Ag1 As1 S2 (P21/c, monoclinic) by DFT (PBE) → volume 23.7 Å³/atom; vs experiment: Ag1 As1 S2 (R-3): volume = 21.44 Å³/atom (diffraction)
Br1 Fe1 I5 Th1 (Cc, monoclinic) by r2SCAN+U → density 4.92 g/cm³, energy above competing phases 19 meV/atom
B1 H4 Na1 (P63mc, hexagonal) by DFT (PBE) → density 1.01 g/cm³, energy above competing phases 9 meV/atom, cohesive energy 3.05 eV/atom; vs experiment: B1 H4 Na1 (face-centred cubic, Fm-3m): density = 1.074 g/cm³
Bi1 Na1 O6 V2 (I4mm, tetragonal) by DFT (PBEsol) → net magnetic moment 0.00 μB/atom
Hg1 Lu2 Te4 (Fd-3m, cubic) by HSE06 hybrid DFT → calculated band gap 0.00 eV
Be4 Ge2 Sc3 (P-3m1, trigonal) by r2SCAN meta-GGA → density 3.94 g/cm³, energy above competing phases 112 meV/atom, cohesive energy 4.35 eV/atom, states at Fermi level 0.49 per eV per atom
LiYSiO4 (I-4) by r2SCAN meta-GGA → density 4.09 g/cm³, energy above competing phases 101 meV/atom, cohesive energy 6.27 eV/atom
Th2SiTe2 (P-3m1) by r2SCAN+rVV10 → calculated band gap 0.17 eV